First-principles data

According to WC, L12 CrPd3 (remark: not the ground state) has a density of states within about 0.2 eV of the Fermi level of 1.435 states/eV per atom, a mean Fermi velocity of 2.407 10⁵ m/s, a spin polarisation near the Fermi level of 55.38 % and a largest spin moment on one atom of 2.733 μB.

According to LDA (VWN), Y2AlC (R-3m) has a density of states within about 0.2 eV of the Fermi level of 0.765 states/eV per atom and a mean Fermi velocity of 2.893 10⁵ m/s.

At the GGA-PBEsol level, V2Co (I4/mcm) (constrained to the Ta2Co lattice) shows a density of states within about 0.2 eV of the Fermi level of 1.550 states/eV per atom.

According to AM05, TiTa2W3 (P4/mmm) has a density of states within about 0.2 eV of the Fermi level of 1.058 states/eV per atom.

According to GGA-PBEsol, BaAuGe3 (I4mm) (constrained to the BaIrGe3 lattice) has a density of states within about 0.2 eV of the Fermi level of 0.216 states/eV per atom, a Drude plasma energy (mean over directions) of 5.095 eV, a Drude plasma energy (in the basal plane) of 5.987 eV, a Drude plasma energy (along c) of 2.491 eV, a resistivity times mean free path, ρλ (mean over directions) of 19.23 10⁻¹⁶ Ω m² and a resistivity times mean free path, ρλ (in the basal plane) of 14.22 10⁻¹⁶ Ω m².

According to HSE, Y2Sc2Sn2N (I4/mmm) has a density of states within about 0.2 eV of the Fermi level of 0.746 states/eV per atom.

At the AM05 level, Mg2Pd (P-3m1) shows a density of states within about 0.2 eV of the Fermi level of 0.361 states/eV per atom.

At the r²SCAN level, RuCoNiAl3 (P4mm) ((110) in-plane biaxial strain of -1%) shows a density of states within about 0.2 eV of the Fermi level of 0.341 states/eV per atom, an energy relative to the unstrained cell of 3.330 meV/atom and a mean in-plane stress, positive in tension of -4.503 GPa.

According to DFT-LDA, SnHg4Se2Te3 (R3m) (constrained to the SnPb4Se2Te3 lattice) has a density of states within about 0.2 eV of the Fermi level of 0.261 states/eV per atom.

At the GGA-PBEsol level, full-Heusler Co2FeAl (uniaxial [001] strain of -3.6%, laterally clamped) shows a density of states within about 0.2 eV of the Fermi level of 0.307 states/eV per atom, a mean Fermi velocity of 5.551 10⁵ m/s, a spin polarisation near the Fermi level of 38.08 %, a largest spin moment on one atom of 2.687 μB, an energy relative to the unstrained cell of 14.37 meV/atom and a uniaxial stress, positive in tension of -12.07 GPa. In experiments on CoFe0.5Al0.5 (Pm-3m), the ordered moment is 2.68 μB (film, 10 nm, for Fe, 300 K, XMCD sum rules).

According to rev-vdW-DF2, Sc3Ru2Pt (Cmmm) (constrained to the Sc3Ru2Ni lattice) has a density of states within about 0.2 eV of the Fermi level of 0.415 states/eV per atom.

According to WC, RuRh4Al5 (P4/mmm) has a density of states within about 0.2 eV of the Fermi level of 0.234 states/eV per atom.

At the GGA-PBEsol level, NiAg5 (Cmmm) shows a density of states within about 0.2 eV of the Fermi level of 0.389 states/eV per atom.

According to rSCAN, Na3Au2I (P4/mmm) has a density of states within about 0.2 eV of the Fermi level of 0.121 states/eV per atom.

At the optB86b-vdW level, Mg2SbN (R-3m) (constrained to the Mg2BiN lattice) shows a density of states within about 0.2 eV of the Fermi level of 0.136 states/eV per atom.

According to r2SCAN+SOC, Ir5Al3 (Cmmm) (on the lattice of Pt5Al3) has a density of states within about 0.2 eV of the Fermi level of 0.798 states/eV per atom.

According to r2SCAN+SOC, ReB2 (R-3m) has a density of states within about 0.2 eV of the Fermi level of 0.270 states/eV per atom.

At the DFT-LDA level, SrCo2Sn2 (I4/mmm) shows a density of states within about 0.2 eV of the Fermi level of 0.823 states/eV per atom.

According to AM05, Zr2Mo3Ir (R-3m) ([11-20], [1-100] shear strain component = +4.5%) has a density of states within about 0.2 eV of the Fermi level of 0.759 states/eV per atom, an energy relative to the unstrained cell of 7.856 meV/atom and a shear stress of 3.169 GPa.

At the SOGGA level, Nb3W (Fm-3m) shows a density of states within about 0.2 eV of the Fermi level of 1.049 states/eV per atom, a mean Fermi velocity of 6.108 10⁵ m/s, a shear modulus (Hill average) of 53.50 GPa, a Young's modulus (Hill average) of 148.4 GPa, an elastic constant C11 of 326.5 GPa and an elastic constant C12 of 165.4 GPa.

At the r2SCAN+rVV10 level, Mo3Cu (Cmmm) shows a density of states within about 0.2 eV of the Fermi level of 0.566 states/eV per atom, a mean Fermi velocity of 6.276 10⁵ m/s, a Drude plasma energy (mean over directions) of 6.816 eV and a resistivity times mean free path, ρλ (mean over directions) of 7.814 10⁻¹⁶ Ω m².

At the DFT-LDA level, Sr2Ag (Pnnm) (at 1 GPa) shows a density of states within about 0.2 eV of the Fermi level of 0.677 states/eV per atom.

At the r²SCAN level, FeCu4In (F-43m) (remark: not the ground state) shows a density of states within about 0.2 eV of the Fermi level of 0.696 states/eV per atom, a spin polarisation near the Fermi level of -43.08 %, a shear modulus (Hill average) of 45.13 GPa, a Young's modulus (Hill average) of 121.5 GPa, an elastic constant C11 of 183.2 GPa and an elastic constant C12 of 105.5 GPa.

According to r²SCAN, Cu6InSn (Fm-3m) (constrained to the Ag6InSn lattice) has a density of states within about 0.2 eV of the Fermi level of 0.360 states/eV per atom.